Calculated properties

| Formula | Symmetry | System | Functional | net magnetization [μB per atom] | expt. |
|---|---|---|---|---|---|
| GdIr3 | R-3m | - | SCAN | 1.75 | - |
| thiospinel ZnCr2S4 | - | -2.4% biaxial strain in the (001) plane, other dimensions held | DFT-PBE | 0.85 | unstrained ZnCr2S4 (Fd-3m): saturation moment per atom = 0.8571 μB (single crystal, in a saturating field, 1.5 K, pulsed-field magnetisation) |